DFT results

r2SCAN+rVV10 gives TaOI2 (C2/m) a magnetic moment per atom of 0.00 μB/atom.
r2SCAN meta-GGA gives PdAu5Cd (Cm) a computed energy gap of 0.00 eV.
VASP (PBEsol, Makov-Payne) predicts that Sn–VO pair (threefold O site) in ZrO2 at Δμ(O) = −3.9 eV has an optical trap energy of the first electron of 2.61 eV, an effective correlation energy U of -0.587 eV and a binding energy of 0.368 eV.
VASP (PBEsol), unrelaxed gives TiN (2 nm) with Sc at the Σ5(210) GBs a common logarithm of the failure time tf in hours of 0.29, a copper solution energy E_sol of 0.624 eV, an Em(Cu) of 0.869 eV and an interfacial energy of the grain boundary of 2.20 J/m^2.
r2SCAN meta-GGA predicts that chalcopyrite CuBSe2 (I-42d) has a magnetic moment per atom of 0.00 μB/atom.
r2SCAN meta-GGA gives BaPt2 (Fd-3m) an E_form of -0.86 eV per atom.
r2SCAN meta-GGA predicts that Lu5Pt2Sb (I4/mcm) has a volumetric mass density of 12.12 g cm⁻³, an energy relative to competing phases of 11 meV/atom, a cohesive energy (E_coh) of 5.53 eV per atom and a density of states at the Fermi level of 0.46 per eV per atom.
DFT (PBEsol) predicts that Al4PAs3 on +0%-strained Ga2In2PAs3 (cation first) has a magnitude of the barrier strain of 3.48 %.
r2SCAN meta-GGA gives tetragonal double perovskite Ba2YTaO6 a computed direct gap Eg^dir of 4.09 eV. Measurements on Ba2YTaO6 (Fm-3m) find a band gap of 4.6 eV (powder, diffuse reflectance).
r2SCAN+rVV10 predicts that KLuSnO4 (Pnma) has a volumetric mass density of 6.92 g cm⁻³, an energy relative to competing phases of 9 meV/atom and a cohesive energy (E_coh) of 5.54 eV per atom.
r2SCAN meta-GGA predicts that scheelite-type AgTcO4 has an average volume per atom of 13.5 Å3/atom. As measured, AgTcO4 (I41/a) has a volume of 13.84 Å³/atom (100 K, diffraction).
r2SCAN meta-GGA gives LaNdAl4 (P6/mmm) (remark: 4f moments left out) a magnetic moment per atom of 0.00 μB/atom.